Computed values

At the vdW-DF2 level, 2H-SnS2 in P-3m1 (+0.8% uniaxial strain along [11-20]) shows a volume of 26.0 Å³ per atom.

At the PET-OMat-S (machine-learned potential) level, LuAgZn2 in Fm-3m shows a volume of 17.9 Å³ per atom.

According to DFT (PBEsol), Ta2NbC2N in Cm has a volume of 11.1 Å³ per atom.

According to DFT (PBEsol), TiSi2-type RuAl2 (+1% equibiaxial strain in (100)) has a volume of 13.9 Å³ per atom.

At the rev-vdW-DF2 level, Lu3Zr in Pm-3m shows a volume of 26.0 Å³ per atom.

At the PET-OMat-S (machine-learned potential) level, BaBrI in P4/nmm shows a volume of 40.1 Å³ per atom.

At the PET-MAD-S 1.6 (machine-learned potential) level, CsTaAs2 in I-42d (remark: doubtful: it relaxed to a cell whose proportions differ from the given one's by over 8%) shows a volume of 36.4 Å³ per atom.

According to BEEF-vdW, LiSbTe2 in P4mm has a volume of 30.6 Å³ per atom.

According to HSE06 hybrid DFT, Heusler Co2FeSi (-2.4% strain applied along the [001] axis) has a volume of 11.0 Å³ per atom.

At the rev-vdW-DF2 level, GaAg3 in Pm-3m shows a volume of 17.3 Å³ per atom.

At the mBEEF level, AuReO4 in I-4 shows a volume of 19.9 Å³ per atom.

Measurements on C2HgN2S2 (C2/m) find a volume of 20.12 Å³/atom (diffraction). According to optPBE-vdW, C2HgN2S2 in C2/m has a volume of 20.8 Å³ per atom.

According to r2SCAN meta-GGA, CaSnTe2 in P4/mmm (-4.5% equibiaxial strain in (001)) has a volume of 30.0 Å³ per atom.

In the lab, AuCu (P4/mmm) shows a volume of 14.39 Å³/atom (diffraction). According to HSE06 hybrid DFT, AuCu I has a volume of 14.8 Å³ per atom.

At the DFT-LDA level, Mg2PbSe2S in C2/m shows a volume of 21.3 Å³ per atom.

In the lab, unstrained TiN (Fm-3m) shows a volume of 9.51 Å³/atom (diffraction). At the GFN1-xTB (tight binding) level, osbornite (titanium nitride) (-1.2% equibiaxial strain in (111)) shows a volume of 9.1 Å³ per atom.

At the r2SCAN+D3(BJ) level, Hf2ZrSeTe5 in P3m1 (at 6 GPa) shows a volume of 25.9 Å³ per atom.

At the HISS level, Lu3ScB8 in P6/mmm shows a volume of 10.8 Å³ per atom.

At the r2SCAN meta-GGA level, La2Ni2O3N in Fmmm shows a volume of 13.1 Å³ per atom.

At the mBEEF level, ZrIrAgAl in F-43m shows a volume of 16.5 Å³ per atom.

According to PET-OMat-S (machine-learned potential), HfPdAgGa in F-43m has a volume of 17.2 Å³ per atom.

At the r2SCAN meta-GGA level, ordered Ga1.5Al0.5NP in Cm (-0.75% strain applied along the [010] axis) shows a volume of 15.2 Å³ per atom.

At the SevenNet-0 (machine-learned potential) level, AlSbF6 in C2/m shows a volume of 15.6 Å³ per atom.

According to PET-OMat-S (machine-learned potential), ZnHfN2 in R-3m has a volume of 14.0 Å³ per atom.

Experimentally, AgInTe2 (I-42d) has a volume of 33.02 Å³/atom (diffraction). At the HISS level, AgInTe2 in I-42d shows a volume of 33.7 Å³ per atom.

At the optB86b-vdW level, TaNbGe in Fmmm shows a volume of 16.8 Å³ per atom.

At the SevenNet-l3i5 (machine-learned potential) level, VGeW in I4mm shows a volume of 14.6 Å³ per atom.

At the MS0 level, La2PbTiO6 in R-3 shows a volume of 15.0 Å³ per atom.

According to r2SCAN meta-GGA, K2CoF2Br2 in C2/m has a volume of 22.6 Å³ per atom.

When NiCN2 (P63/mmc) at ambient pressure is measured, the volume is 9.98 Å³/atom (293 K, diffraction). At the DFT (PBEsol) level, nickel carbodiimide in P-6m2 (pressurized to 4 GPa) shows a volume of 8.8 Å³ per atom.

According to DFT (PBEsol), KAgCdS2 in P2/c has a volume of 25.5 Å³ per atom.

According to DFT (PBEsol), Co4CuAgAl2 in Cmmm (remark: doubtful: it relaxed to a cell whose proportions differ from the given one's by over 8%) has a volume of 12.0 Å³ per atom.